With HSE06 hybrid DFT, we obtain for a neutral P vacancy (site 5 of 6) in In3AlP3As (R3m) (48-atom cell) (remark: doubtful: the k-mesh, or the interpolation on it, may be too coarse) a calculated maximum gap around the Fermi energy of 0.466 eV, a calculated highest occupied to lowest unoccupied eigenvalue gap of 0.000 eV, a net magnetic moment of the simulation cell (spin only) of 0.500 μB and a highest spin moment of any atom of 0.084 μB.

Calculations on a (100) slab of MoTa$_3$ (Pmma) (4.6 Å film) with HSE06 hybrid DFT (remark: doubtful: it includes the strain energy of another functional's geometry) yield a surface energy γ of 2.83 J m⁻².

With HSE06 hybrid DFT, we obtain for a (110) slab of RuMoHf$_2$ (P4/mmm) (9.1 Å film) a density of states N(E) averaged over approximately E$_F$ ± 0.2 eV of 0.870 states/eV per atom.

Calculations on a (110) slab of SnIn$_4$Te$_5$ (I4/mmm) (12.4 Å film) with DFT (PBEsol) yield a density of states N(E) averaged over approximately E$_F$ ± 0.2 eV of 0.439 states/eV per atom.

Calculations on a (110) slab of Al$_3$NiMn$_2$ (P4/mmm) (7.8 Å film) with HISS yield a WF of 4.50 eV.

With BLYP, we obtain for Pt$_2$WMo (C2/m) a density of states N(E) averaged over approximately E$_F$ ± 0.4 eV of 0.661 states/eV per atom.

With MACE-MPA-0 (machine-learned potential), we obtain for Ti$_3$Ge (Cmcm) an E$_{form}$ of -0.44 eV per atom.

With r2SCAN meta-GGA, we obtain for Co$_2$BaB$_2$ (I4/mmm) an E$_{form}$ of -0.23 eV per atom.

With PET-OMat-S (machine-learned potential), we obtain for a phosphorus substitutional on gallium (6-fold site) in Ga$_2$Ca$_2$O$_5$ (Ima2) (1 in 8) a substitution energy E$_{sub}$ of 2.17 eV.

Calculations on Pt$_2$RhRu$_3$ (P3m1) with DFT (PBEsol) yield a density of states N(E) averaged over approximately E$_F$ ± 0.2 eV of 1.091 states/eV per atom, a shear modulus (VRH average) of 111.8 GPa, a Young's modulus (Voigt–Reuss–Hill average) of 299.6 GPa, a second-order elastic constant C$_{11}$ of 547.0 GPa, a second-order elastic constant C$_{12}$ of 208.1 GPa and a second-order elastic constant C$_{13}$ of 194.3 GPa.

With HLE16, we obtain for a (100) slab of Zr$_2$N$_2$O (I4/mmm) (6.0 Å film) an IP of 5.58 eV.

Calculations on a (110) slab of IrNbMg$_2$ (F-43m) (13.5 Å film) with HSE06 hybrid DFT yield a WF of 4.04 eV.

Calculations on a (010) slab of Bi$_2$PdRuHf$_2$ (I-42d) (4.5 Å film) with HSE06 hybrid DFT yield a calculated min. direct gap of 0.626 eV.

Calculations on Th$_2$N$_2$Se (P-3m1) with HSE06 hybrid DFT yield a unit cell dimension a of 4.025 angstrom, a c of 7.165 angstrom, a ρ$_{calc}$ of 9.434 g/cm³, an average nearest-neighbour interatomic distance of 2.515 angstrom and a separation of the closest pair of atoms of 2.356 angstrom. When it is measured, a = 4.029, c = 7.156 Å (X-ray diffraction) and the density is 9.43 g/cm³ (Ce2O2S type, X-ray density, X-ray diffraction).

With DFT-LDA, we obtain for the (001) surface of RbSnCl2I (P21/m) (8.2 Å film) an E$_{vac}$ − E$_{CBM}$ of 3.20 eV.

With HSE06 hybrid DFT, we obtain for Cu3SbS4 (P-43m) a density of states N(E) averaged over approximately E$_F$ ± 0.4 eV of 0.127 states/eV per atom.

With HSE12+SOC, we obtain for a (010) slab of Al$_2$In$_3$NP$_4$ (Cm) (3.9 Å film) a calculated electronic band gap of 3.19 eV.

Calculations on TlNi3O6 (C2/m) with DFT (PBEsol) (remark: without LO-TO splitting) yield a highest-frequency Γ mode without LO–TO splitting of 611 1/cm.

Calculations on Se substituting for Zn (6-fold site) in Zn2TiO4 (P4322) (1 in 8) with PBEsol+U yield a calculated maximum gap around the Fermi energy of 1.370 eV and a calculated highest occupied to lowest unoccupied eigenvalue gap of 0.777 eV. When undoped Zn2TiO4 (cubic inverse spinel, Fd-3m) is measured, the optical gap is 3.44 eV (direct Tauc plot, phase assigned within multiphase powder, diffuse reflectance Tauc plot).

With HSE06 hybrid DFT, we obtain for a (101) slab of Cu$_2$La$_2$CaO$_6$ (I4/mmm) (3.7 Å film) (remark: doubtful: it includes the strain energy of another functional's geometry) a surface energy γ of 0.86 J m⁻².

Calculations on neutral antisite indium on the gallium sublattice (site 2 of 4) in Ga$_4$In$_4$SeTe$_7$ (Pm) (32-atom cell, from the pure elements) with r2SCAN+rVV10 (remark: doubtful: it includes the strain energy of another functional's geometry) yield a formation energy of -0.07 eV.

Calculations on a neutral aluminum-site vacancy in AlRh$_2$Ta (I4/mmm) (32-atom cell) with WC yield a density of states N(E) averaged over approximately E$_F$ ± 0.4 eV of 0.426 states/eV per atom.

With HSE06 hybrid DFT, we obtain for a (100) slab of AuZr$_8$ (I4/mmm) (9.5 Å film) (remark: doubtful: it includes the strain energy of another functional's geometry) a surface energy γ of 1.82 J m⁻².

Calculations on a (101) slab of Sc$_6$C$_2$Bi$_3$ (I4/mmm) (8.7 Å film) with r2SCAN meta-GGA yield a density of states N(E) averaged over approximately E$_F$ ± 0.2 eV of 0.596 states/eV per atom.